compound, symmetry, observed, functional, remark, result
half-Heusler CoTiSb, -, -, r2SCAN0, -, spin magnetic moment of Ti 1.14 μ_B; spin magnetic moment of Co 1.57 μ_B
AuHf, P4/nmm, -, HSEsol, -, formation enthalpy -0.6 eV/atom
Ca4LaO10B3, Cm, -, HSEsol, -, bulk modulus K 106 GPa
beta-NaFeO2-type InLiS2, -, -, DFT (r2SCAN), -, cohesive energy 3.60 eV/atom
hexagonal perovskite Nb4Ba5O15, -, -, r2SCAN+rVV10, -, cohesive energy 6.65 eV/atom
1T-SnS2, -, "a = 3.65, c = 5.9 Å (1T layered)", r2SCAN0, -, lattice constant a 3.651 Å; c-axis length 6.299 Å
NiAs-type PbPt, -, "a = 4.258, c = 5.467 Å (anti-NiAs type, 298 K)", DFT (r2SCAN), -, lattice constant a 4.328 Å; c-axis length 5.531 Å
Nd2Te3, Pnma, "volume = 31.72 Å³/atom (153 K, diffraction)", vdW-DF2, -, atomic volume 36 Å³ per atom
GaSm4SbS9, Aea2, band gap = 2.23 eV (orthorhombic), B3LYP, 4f levels left out, calculated smallest direct gap 3.50 eV
CuCa2O3, Immm, volume = 12.56 Å³/atom (diffraction), BEEF-vdW, -, atomic volume 13 Å³ per atom
WNa2O4, Fd-3m, "a = 9.13 Å (298 K, time-of-flight neutron powder diffraction)", PBE+U, -, lattice constant a 9.251 Å
Sn3CdCs2Se8, P2_12_12_1, "a = 7.934, b = 12.734, c = 18.539 Å (293 K, diffraction, on the paper's own axes)", r2SCAN+D3, -, lattice constant a 7.980 Å; b lattice parameter 12.746 Å; c-axis length 18.593 Å
La3S4, I-43d, volume = 23.52 Å³/atom (diffraction), "r2SCAN, at 300 K with vibrations", -, atomic volume 24 Å³ per atom
A15 IrTi3, Pm-3n, -, revTPSS, -, net spin moment 0.0 Bohr magnetons per atom
NiYSb, F-43m, volume = 20.96 Å³/atom (diffraction), PBE+U, -, atomic volume 22 Å³ per atom
Heusler AlTiCo2, -, "saturation moment per atom = 0.1875 μB (5 K, SQUID magnetometry)", HSEsol, in its own antiferromagnetic order, net spin moment 0.0 Bohr magnetons per atom